HBrO (Pnma); optB86b-vdW; formation energy per atom: -0.44 eV per atom
V₂BeH₆ (Immm); r2SCAN; formation energy per atom: -0.04 eV per atom
YMgIr₄B₄ (F222), non-spin-polarized; r2SCAN; formation energy per atom: -0.67 eV per atom
ScCrN₂ (Fd3̄m); r2SCAN+rVV10; formation energy per atom: -1.61 eV per atom
RbGe2Cl5 (Ama2); r2SCAN+rVV10; formation energy per atom: -1.29 eV per atom
Tl₅BiO₄ (P1̄), non-spin-polarized; r2SCAN; formation energy per atom: -0.79 eV per atom
AgInTe₂ (Fm3̄m); r2SCAN; formation energy per atom: 0.15 eV per atom; vs experimental value: AgInTe2 (I-42d): formation enthalpy -115.1 kJ/mol (powder, 298 K, solid-state EMF at 420-489 K)
Na2Ni3MnO8 (C2/m); r2SCAN; formation energy per atom: -1.49 eV per atom